Simulation summary

[DFT-r2SCAN] Na₃Mg₂TaO₆ (C2/m, no. 12): magnetic moment = 0.0 μ_B/atom
[DFT-r2SCAN] FeAlN₂ (P3m1, no. 156): bulk elastic modulus = 191 GPa
[DFT-r2SCAN] CaMgS₂ (I4₁/amd, no. 141): shear modulus of elasticity = 46 GPa, modulus of elasticity in tension = 113 GPa
[DFT-r2SCAN] Ni₂Al₃Si (P3̄m1, no. 164): atomic volume = 16 Å³/atom
[DFT-r2SCAN] HgGa₂O₄ (C2/m, no. 12): ρ = 8.00 g/cc, E_hull (compound itself excluded from the hull) = 7 meV per atom, cohesive energy of the solid = 4.06 eV/atom
[r²SCAN+rVV10] Na2Ba4O5 (P-3m1), (0001) surface (remark: about 0.7 eV more on a face of like energy): electron affinity at the semilocal level = 0.01 eV, semilocal ionization energy = 2.65 eV
[DD-r²SCANH with spin-orbit coupling] YWO₄ (P1̄, no. 2): calculated band gap = 2.8 eV
[DFT-HSE06] lanthanum oxide nitrate (R32, no. 155): calculated band gap = 3.3 eV
[DFT-r2SCAN] La12Cu11AuO36 (P-1): magnetic moment = 0.0 μ_B/atom
[DFT-HSE06] Ca₉Ge₂S₈ (Cm, no. 8): calculated minimum direct band gap = 1.03 eV, calculated band gap including spin-orbit coupling = 0.99 eV
[DFT-r2SCAN] LaHf₂TaC₂N₂ (R3̄m, no. 166): bulk elastic modulus = 238 GPa
[DFT-r2SCAN] NaTi₂(AsO₄)₃ (R3̄c, no. 167): magnetic moment = 0.0 μ_B/atom
[TDDFT on the F centre (PBE0, in an embedded cluster)] NaLiO (P4/nmm, no. 129): TDDFT ⟨E_abs⟩ of the F center = 3.76 eV, lowest F-center absorption energy (TDDFT) = 3.70 eV, F-band splitting from TDDFT = 0.16 eV
[r²SCAN+U] iron(III) arsenate (P3₁21, no. 152): atomic volume = 15 Å³/atom [observed: FeAsO4 (P21/c): volume 12.36 Å³/atom (diffraction)]
[DFT-HSE06] CuInMo3O8 (P63mc): calculated minimum direct band gap = 1.82 eV, calculated band gap including spin-orbit coupling = 1.77 eV
[DFT-r2SCAN] SrMgPd(101) slab (Pnma, no. 62): γ_surf = 0.6 J m-2
[DFT-r2SCAN] CsHf₂Sb₂O (P4/mmm, no. 123) (remark: the magnetic order is undecided): magnetic moment = 0.0 μ_B/atom
[r²SCAN+rVV10] CdAlBS4 (I-4): ρ = 3.26 g/cc, cohesive energy of the solid = 4.23 eV/atom
[DFT-r2SCAN] ScCoPt5Sn (P4/mmm): ρ = 15.96 g/cc, cohesive energy of the solid = 5.76 eV/atom, total DOS at the Fermi energy = 0.36 per eV per atom
[DFT-HSE06] Cd2TeSe (P3m1): calculated minimum direct band gap = 1.07 eV, calculated band gap including spin-orbit coupling = 0.78 eV
[DFT-r2SCAN] Si₃As₂O₉ (I4̄3m, no. 217): calculated band gap = 4.8 eV
[DFT-HSE06] Sr₅CaSi₂O₁₀ (C2/c, no. 15): calculated band gap = 5.5 eV
[DFT-r2SCAN] V12N13 (P-6m2): bulk elastic modulus = 348 GPa
[DFT-r2SCAN] Y₂Ni₃Ga (R3̄m, no. 166): calculated band gap = 0.0 eV